Li4BaBi2 (R-3m)
functional: HSE06
calculated smallest direct gap: 1.188 eV

(11-20)-oriented ordered MgS0.5Te0.5 surface (R3m), 12.8 Å thick
functional: HSE06
calculated smallest direct gap: 2.987 eV

ordered In0.75Ga0.25Se (Pm)
functional: r2SCAN+D3(BJ)
calculated smallest direct gap: 0.820 eV

Sr2OsH6 (Fm-3m)
functional: GW (G₀W₀@r2SCAN)
calculated smallest direct gap: 4.029 eV

TiS2 (P63mc), sheet, 5 layers
functional: r2SCAN
remark: doubtful: the smearing may have much effect on the result
calculated smallest direct gap: 0.555 eV

GeS (R3m), (11-20) surface, 9.4 Å film
functional: GLLB-SC
calculated smallest direct gap: 1.358 eV
measured: bulk GeS (Pnma): smallest direct gap 1.7 eV (single crystal, 20 K, photoreflectance)

GaAl2PSb2 (Cm)
functional: r2SCAN
calculated smallest direct gap: 1.220 eV

Zr2Sn3S5Se5 (Cm)
functional: HISS
calculated smallest direct gap: 1.567 eV

Ca2SnTe3 (P-3m1), (11-20) surface, 4.5 Å film
functional: LDA
calculated smallest direct gap: 2.055 eV

(010)-oriented Cd2SnO4 surface (C2/m), 8.2 Å thick
functional: r2SCAN+rVV10
calculated smallest direct gap: 1.199 eV

CaAlAsO (P63mc)
functional: HSE06
calculated smallest direct gap: 3.188 eV

BaSr2CaSb2O (I4mm)
functional: LDA
calculated smallest direct gap: 1.023 eV